Computed values

[r²SCAN] Pb5Se4Te [R-3m], at 4 GPa: change in volume = -6.729 %
[GGA-PBEsol] ramsdellite titanium(IV) oxide [Pnma, no. 62], (100) in-plane biaxial strain of -1.2%: static permittivity = 54.8 [observed: unstrained TiO2 (rutile, P42/mnm): static permittivity = 100 (static)]
[HSE] In2Ge2O7 (indium digermanate) [P21/c, no. 14]: volume = 12.9 Å³ per atom [observed: In2Ge2O7 (C2/m): volume = 12.54 Å³/atom (diffraction)]
[r²SCAN] Sn6Se5Te [C2/m]: volume = 28.0 Å³ per atom
[r²SCAN] Hf2Zr2As [P-3m1, no. 164]: lowest optical phonon at the zone centre (negative if imaginary) = 64.96 cm⁻¹
[GGA-PBEsol] Li2Ga [Cmcm, no. 63], [010] axis strained uniaxially by +1%: volume = 15.0 Å³ per atom [observed: unstrained Li2Ga (Cmcm): volume = 15.83 Å³/atom (diffraction)]
[GGA-PBEsol] Zn8S7Se [P3m1]: energy of formation = -0.80 eV per atom
[BEEF-vdW] ordered TiS1.25Te0.75 [P3m1, no. 156], constrained to the Sn4S5Te3 lattice (remark: doubtful: it relaxed to a cell whose proportions differ from the given one's by over 8%): density of states within about 0.4 eV of the Fermi level = 0.716 states/eV per atom
[WC] ordered In0.5Al0.5P [C2/m, no. 12]: density of states within about 0.4 eV of the Fermi level = 0.430 states/eV per atom
[r²SCAN] Ru4Al3Sn [Pmmm, no. 47]: density = 8.903 g/cm³, mean distance to the nearest neighbour = 2.590 Å, lattice constant a = 3.056 Å, lattice constant b = 4.298 Å, lattice constant c = 8.577 Å, mean distance from the Sn site to its 8 nearest neighbours = 2.663 Å
[GGA-PBEsol] LaPdCuZn [R3m, no. 160]: volume = 19.4 Å³ per atom
[PET-MAD-S 1.6+D3(BJ) (machine-learned potential)] SrAl2S2Se2 [Cccm, no. 66]: volume = 24.8 Å³ per atom
[SOGGA] Ba2OsBiO6 [R-3, no. 148], [1-100] axis strained uniaxially by +1.5% (remark: not the ground state): largest spin moment on one atom = 1.974 μB, energy relative to the unstrained cell = 0.428 meV/atom, uniaxial stress, positive in tension = 1.320 GPa
[GGA-PBEsol] La2Co4B2SiGe [Amm2]: density of states within about 0.4 eV of the Fermi level = 0.571 states/eV per atom, shear modulus (Hill average) = 74.51 GPa, Young's modulus (Hill average) = 186.2 GPa, highest zone-centre vibration of the computed cell = 587.9 cm⁻¹, energy of mixing from LaCo2BGe and LaCo2BSi in the I4mm structure = 1.401 meV/atom, Poisson's ratio (Hill average) = 0.250
[LDA] Fe5Ge [Cmmm, no. 65]: net moment = 1.74 μB per atom
[GGA-PBEsol] ordered Cd0.5Zn0.5Se [P-4m2, no. 115], (001) in-plane biaxial strain of -2% (remark: without LO-TO splitting): top optical phonon = 208 cm⁻¹
[r²SCAN-L] PtAuZn [I4mm]: volume = 15.8 Å³ per atom
[r²SCAN] CsNaOsO4 [I-4, no. 82], under biaxial strain of -1.5% in the (100) plane, other dimensions fixed: mean distance to the nearest neighbour = 2.046 Å, shortest distance from Na to its first shell of neighbours = 2.303 Å, longest distance from Na to its first shell of neighbours = 2.316 Å
[LDA] Ru2Si [Fm-3m, no. 225], pressure: 8 GPa: density of states within about 0.2 eV of the Fermi level = 1.012 states/eV per atom, mean Fermi velocity = 5.315 10⁵ m/s
[rVV10] WReS3Se [P3m1, no. 156]: elastic constant C33 = 54.31 GPa, elastic constant C44 = 12.79 GPa, Poisson's ratio (Hill average) = 0.250
[HSE] Ge5Si2C [P3m1, no. 156] (remark: without LO-TO splitting): top optical phonon = 755 cm⁻¹
[GGA-PBEsol] Ni2CuSn [P63/mmc, no. 194]: density of states within about 0.2 eV of the Fermi level = 0.634 states/eV per atom, shear modulus (Hill average) = 35.47 GPa, Young's modulus (Hill average) = 98.76 GPa, elastic constant C11 = 239.4 GPa, elastic constant C12 = 157.2 GPa, elastic constant C13 = 77.17 GPa
[GGA-PBEsol] LaYPd2 [P4/mmm]: lowest optical phonon at the zone centre (negative if imaginary) = 55.34 cm⁻¹
[HSEsol] TiAl (titanium monoaluminide) [P4/mmm, no. 123], constrained to the MnAl lattice (remark: without LO-TO splitting): top optical phonon = 370 cm⁻¹